## BaMg<sub>2</sub>Sb<sub>2</sub> in P-3m1
MACE-MPA-0 (machine-learned potential) results
volume: 32.7 Å³/atom
experiment: volume 31.92 Å³/atom (diffraction)

## Li<sub>2</sub>HgPb in P6<sub>3</sub>/mmc
WC results
volume: 22.6 Å³/atom

## ordered Cd<sub>0.25</sub>Zn<sub>0.75</sub>S<sub>0.5</sub>Se<sub>0.5</sub> in Cmm2
PBE results
volume: 23.2 Å³/atom

## marcasite-type iron diphosphide
PBEsol results
volume: 12.3 Å³/atom

## SrGaSnH in P3m1
MACE-MPA-0 (machine-learned potential) results
volume: 21.9 Å³/atom
experiment: volume 22.59 Å³/atom (diffraction)

## 3C-silicon carbide in F-43m
LAK results
volume: 10.4 Å³/atom
experiment: volume 10.35 Å³/atom (diffraction)

## ordered AgTa<sub>0.5</sub>Nb<sub>0.5</sub>O<sub>3</sub> in Fm-3m
PBEsol results
volume: 12.3 Å³/atom

## AsCu2Fe2Sb in P4mm, tetragonal
PET-OMat-S (machine-learned potential) results
volume: 14.9 Å³/atom

## Fe<sub>5</sub>CoSe<sub>6</sub> in P-3m1, +0.75% uniaxial strain along [11-20]
PBE results
volume: 15.9 Å³/atom

## Cs2RbAgF6 in Fm-3m
r2SCAN results
volume: 20.7 Å³/atom

## AuCuSn<sub>8</sub> in C222
PBE results
volume: 25.4 Å³/atom

## PtNiGe<sub>2</sub> in Pmc2<sub>1</sub>, -1.2% biaxial strain in the (001) plane
PET-MAD-S 1.6 (machine-learned potential) results
volume: 14.7 Å³/atom

## CaHgGeSb<sub>2</sub> in P-6m2, -2.4% biaxial strain in the (0001) plane
r2SCAN results
volume: 31.1 Å³/atom

## ordered Cd<sub>0.5</sub>Zn<sub>0.5</sub>Te in P3m1, -0.75% uniaxial strain along [11-20]
PBEsol results
volume: 30.7 Å³/atom

## omega-titanium, +3% biaxial strain in the (10-10) plane
r2SCAN results
volume: 17.7 Å³/atom
experiment: unstrained Ti (P63/mmc): volume 17.66 Å³/atom (diffraction)

## CaCdGeP<sub>2</sub> in P6<sub>3</sub>mc, +2% uniaxial strain along [11-20]
PBE results
volume: 24.4 Å³/atom